With GGA-PBEsol, we obtain for Zn2SnCdTe4 (C2/m) (+3% (010) biaxial strain) a lowest optical phonon at the zone centre (negative if imaginary) of -39.78 cm⁻¹.

With GGA-PBEsol, we obtain for In2Ni4Ti4SbP (I-4) (remark: without LO-TO splitting) a top optical phonon of 318 cm-1.

With r²SCAN, we obtain for BaCsAs (P4/nmm) a density of 4.107 g/cm³, a mean distance to the nearest neighbour of 3.500 Å, a lattice constant a of 5.796 Å, a lattice constant c of 8.307 Å and a mean distance from the As site to its 4 nearest neighbours of 3.335 Å.

Calculations on Ga5PAsSb3 (Imm2) with r²SCAN yield a mean electron mass of 0.04 m_e.

With r²SCAN, we obtain for RuW (Pm-3m) (constrained to the TiRu lattice) (remark: doubtful) a net moment of 0.55 μB/atom.

With LAK, we obtain for Hg4MgSTe4 (Imm2) a computed band gap of 0.00 eV.

Calculations on HfPt3S8 (P-3m1) (-3% biaxial strain in the (0001) plane) with MACE-MPA-0+D3(BJ) (machine-learned potential) yield an energy relative to the unstrained cell of 21.91 meV/atom and a mean in-plane stress, positive in tension of -5.995 GPa.

With GGA-PBEsol, we obtain for CuPdLa2Ge2 (P-6m2) an elastic constant C33 of 98.84 GPa, an elastic constant C44 of 38.83 GPa, a Poisson's ratio (Hill average) of 0.320, a longitudinal speed of sound in a polycrystal of 4.260 km/s, a transverse speed of sound in a polycrystal of 2.193 km/s and an elastic Debye temperature of 261.5 K.

With BLYP, we obtain for Sn4Ag4CaBa3 (C2) (remark: doubtful: it includes the strain energy of another functional's geometry) an energy of formation of -0.50 eV/atom.

With HSE, we obtain for In2Al2SbAs3 (P-4m2) (+1.5% uniaxial strain along [001], other dimensions held) a computed smallest direct gap of 0.899 eV, an energy relative to the unstrained cell of 1.678 meV/atom and a uniaxial stress, positive in tension of 1.322 GPa.

With BEEF-vdW, we obtain for Sn2LaGe2 (P-3m1) (constrained to the LaGa2Ge2 lattice) a density of states within about 0.2 eV of the Fermi level of 0.618 states/eV per atom.

With GGA-PBEsol, we obtain for ScBS3 (R-3c) a static permittivity of 18.3.

With r²SCAN, we obtain for Al2InScN4 (R-3m) (pressurized to 7.5 GPa) (remark: without LO-TO splitting) a top optical phonon of 769 cm-1.

Calculations on BiRh4Nb4Sb3 (P-43m) with GGA-PBEsol yield an energy of formation of -0.27 eV/atom.

Calculations on CuAgBr6 (R-3) with HSE (remark: doubtful: a missing or small moment may come from starting with too little spin, or none) yield a lowest optical phonon at the zone centre (negative if imaginary) of -100.8 cm⁻¹.

Calculations on AgGaTe2 (silver gallium telluride) (I-42d) with LDA yield a volume of 28.9 Å³/atom. Measurements on it find a volume of 29.51 Å³/atom (diffraction).

Calculations on Tl4H3F (I4/mmm) with SevenNet-0 (machine-learned potential) (remark: doubtful: it relaxed to a cell whose proportions differ from the given one's by over 8%) yield an energy of formation of -0.07 eV/atom.

With GGA-PBEsol, we obtain for Cu2Ir (P-62m) a density of states within about 0.2 eV of the Fermi level of 0.642 states/eV per atom, a shear modulus (Hill average) of 33.68 GPa, a Young's modulus (Hill average) of 96.09 GPa, an elastic constant C11 of 277.7 GPa, an elastic constant C12 of 203.3 GPa and an elastic constant C13 of 143.4 GPa.

Calculations on Heusler AlRh2Mn with HSE yield a net moment of 1.18 μB/atom.

With WC, we obtain for TlScF6 (R-3) (+1.2% uniaxial strain along [0001]) a computed smallest direct gap of 4.237 eV.

With SevenNet-0 (machine-learned potential), we obtain for Nb2Mg2O7 (C2/m) a lowest optical phonon at the zone centre (negative if imaginary) of -26.75 cm⁻¹.

Calculations on Sr2SCl2 (R-3m) (constrained to the Sr2SBr2 lattice) with HSE06+D3 yield a lowest optical phonon at the zone centre (negative if imaginary) of 63.78 cm⁻¹.

With GFN1-xTB (tight binding), we obtain for ordered PbSe0.25Te0.75 (P4/mmm) (+1.5% (110) biaxial strain) an energy relative to the unstrained cell of 11.54 meV/atom and a mean in-plane stress, positive in tension of 4.037 GPa.

With PBEsol+SOC, we obtain for WMoIrNi (Pmmm) a density of states within about 0.2 eV of the Fermi level of 0.667 states/eV per atom.

With r²SCAN, we obtain for Ag2Cu2TiSe4 (I-42m) a lowest optical phonon at the zone centre (negative if imaginary) of 43.26 cm⁻¹.

Calculations on ScNb2Si2 (P4/mbm) with HSE12s yield a volume of 16.2 Å³/atom.

Calculations on PbB2S4 (I422) with CAM-B3LYP yield a computed band gap of 5.96 eV.

With BLYP, we obtain for IrSr2 (Fm-3m) a density of states within about 0.4 eV of the Fermi level of 0.684 states/eV per atom.

With GGA-PBEsol, we obtain for GaIr (Pnma) a density of states within about 0.4 eV of the Fermi level of 0.601 states/eV per atom and a highest zone-centre vibration of the computed cell of 236.3 cm⁻¹.

Calculations on In4AlSb3P2 (Cm) (-0.5% biaxial strain in the (001) plane) with r2SCAN+D4 yield a volume of 29.4 Å³/atom.

Calculations on Sr3La4O9 (R32) (on the lattice of Ba3La4O9) with GGA-PBEsol (remark: without LO-TO splitting) yield a top optical phonon of 553 cm-1.

Calculations on VTi2WC4 (Pmm2) with SevenNet-l3i5 (machine-learned potential) (remark: without LO-TO splitting) yield a top optical phonon of 654 cm-1.